Calculated properties

In the lab, Ta2CuO6 (phase not stated) shows a band gap of 2.4 eV. When perovskite-type Ta2CuO6 [Pmmm] is calculated with r²SCAN, the calculated band gap is 1.09 eV. We ran r²SCAN on NiCoSrGe2 [I-4m2] and found that its calculated band gap is 0.00 eV. When In2CeRbCl6 [R3] is calculated with HSE06, the calculated band gap is 4.40 eV. We ran r²SCAN on Pr4LiGe4 [Pnma] (remark: 4f levels left out) and found that its calculated band gap is 0.00 eV. We ran HSE06 on Cs2CaEuSb2 [P-4m2] and found that its calculated band gap is 2.01 eV. When Pd3V2 [I4/mmm] is calculated with r²SCAN, the calculated band gap is 0.00 eV. When SnSc8Sb5 [I-4] is calculated with r²SCAN, the calculated band gap is 0.00 eV. When GdSO3F [P21/m] is calculated with HSE06, the calculated band gap is 6.26 eV. When Os2FeK3O9 [P-3m1] is calculated with HSE06, the calculated band gap is 0.00 eV. When NaPbAlF6 [P-31c] is calculated with HSE06, the calculated band gap is 6.69 eV. We ran HSE06 on ZnCo2Ge2 [Pmma] and found that its calculated band gap is 0.00 eV. In the lab, CdAs2 (I4122) shows a band gap of 1.0 eV (tetragonal). We ran GW (G0W0 from r2SCAN) on CdAs2 [I4122] and found that its calculated band gap is 0.82 eV. We ran HSE06 on BiAgRb2Cl6 [I4/m] and found that its calculated band gap is 3.16 eV. We ran HSE06 on perovskite TiGdO3 and found that its calculated band gap is 2.08 eV. We ran HSE06 on N2H7VO5P [P21] and found that its calculated band gap is 4.22 eV. When AsP3 [Cm] is calculated with HSE06, the calculated band gap is 0.44 eV. When OsC4O4Cl2 [P42/mnm] is calculated with r2SCAN+rVV10, the calculated band gap is 2.71 eV. When Nb2SnF11 [Ibam] is calculated with HSE06, the calculated band gap is 0.00 eV. When CsTl2In3F12 [R-3m] is calculated with HSE06, the calculated band gap is 5.29 eV. In the lab, SnO (P4/nmm) shows a band gap of 0.7 eV. When α-SnO is calculated with GW (G0W0 from HSE06), the calculated band gap is 0.77 eV. We ran r²SCAN on Pd3PtZn [C2/c] and found that its calculated band gap is 0.00 eV. We ran GW (G0W0 from r2SCAN) on BaC2 [C2/c] and found that its calculated band gap is 4.28 eV. We ran HSE06 on C22H24N4O10 [P-1] and found that its calculated band gap is 3.09 eV. When CsLiPuBr6 [P-31c] is calculated with r2SCAN+rVV10, the calculated band gap is 0.96 eV. We ran HSE06 on PdMgY2O6 [R-3] and found that its calculated band gap is 3.70 eV. In the lab, Al0.5In0.5N (alloy, wurtzite, P63mc) shows an optical gap of 2.56 eV (film, sputtered on sapphire, degenerate n-type 10^20-10^21 cm-3, Burstein-Moss shifted). When AlInN2 [I-42d] is calculated with GW (G0W0 from r2SCAN), the calculated band gap is 2.82 eV. We ran HSE06 on AlYSr2Te5 [Cmc21] and found that its calculated band gap is 1.76 eV. When Ca3SrSi2 [Pmc21] is calculated with HSE06, the calculated band gap is 0.81 eV. We ran GW (G0W0 from r2SCAN) on L-Mg2NF and found that its calculated band gap is 4.64 eV. We ran r²SCAN on In2ScCa [P4/mmm] and found that its calculated band gap is 0.00 eV. We ran HSE06 on ZrCuCsBr6 [C2] and found that its calculated band gap is 3.05 eV. When Ni2SeS [P3m1] is calculated with HSE06, the calculated band gap is 0.00 eV.